Calculated properties

Mg5Hg3 (P63/mcm), +4.5% shear strain between [1-100] and [11-20]
functional: DFT-PBE
remark: doubtful
density of states within about 0.4 eV of the Fermi level: 0.319 states/eV per atom
energy relative to the unstrained cell: 3.633 meV/atom

ordered CdSe0.5Te0.5 (R3m)
functional: bond-order (force field)
shear modulus (Hill average): 17.63 GPa
Young's modulus (Hill average): 46.62 GPa
energy relative to the P3m1 structure: -1.03 meV/atom

ordered Sn0.25Ge0.75Te (C2/m)
functional: DFT (LDA)
lowest optical phonon at the zone centre (negative if imaginary): -77.60 cm⁻¹

KNaNiF4 (I4mm)
functional: PW91
remark: doubtful: it includes the strain energy of another functional's geometry
formation energy: -2.45 eV/atom

CaMnSbBr (Pmm2)
functional: DFT-PBEsol
remark: not the ground state
mean Fermi velocity: 2.145 10⁵ m/s
largest spin moment on one atom: 4.276 μB

Sc3GaAl2N6 (Amm2)
functional: LAK
remark: doubtful: it includes the strain energy of another functional's geometry
formation energy: -1.46 eV/atom

TaNbO5 (Pm), at 8 GPa
functional: DFT-PBE
volume: 13.5 Å³/atom

Sr2OCl2 (Cmmm), under 1.5 GPa
functional: DFT (r2SCAN)
theoretical smallest direct gap: 4.206 eV

Mg2ZnO3 (P-3m1), (11-20) biaxial strain, ε = -1%
functional: DFT-PBEsol
strain normal to the (11-20) plane: 0.608 %

LaCuOSe (P4/nmm)
functional: DFT-PBE
density: 6.720 g/cm³
mean distance to the nearest neighbour: 2.455 Å
lattice constant a: 4.075 Å
lattice constant c: 8.854 Å
mean distance from the Se site to its 4 nearest neighbours: 2.527 Å
lab value: a = 4.067, c = 8.797 Å (powder, X-ray diffraction)

c-boron nitride
functional: AM05
theoretical smallest direct gap: 8.848 eV
lab value: BN (hexagonal (layered), P63/mmc): smallest direct gap 6.42 eV (film, 300 K, photocurrent excitation spectroscopy)

IrCo2Ni (Pmmm), [010]–[001] shear strain: +1.2%
functional: DFT-PBE
remark: not the ground state
density of states within about 0.2 eV of the Fermi level: 1.560 states/eV per atom
mean Fermi velocity: 2.362 10⁵ m/s
spin polarisation near the Fermi level: -27.20 %
largest spin moment on one atom: 1.550 μB
energy relative to the unstrained cell: 0.807 meV/atom
shear stress: 1.800 GPa

CoCuAl2 (P-6m2)
functional: rSCAN
remark: doubtful
mean Fermi velocity: 5.344 10⁵ m/s

ScBN2 (P3m1)
functional: r2SCAN+rVV10
density of states within about 0.2 eV of the Fermi level: 0.061 states/eV per atom

ordered Zr0.25Ti0.75O2 (P-4m2), under uniaxial strain of -1.5% in the [110] direction
functional: DFT-PBEsol
mean transverse strain: 0.637 %

NiSbSe4 (P2/m), (001) biaxial strain, ε = +2.25%
functional: revPBE
volume: 23.8 Å³/atom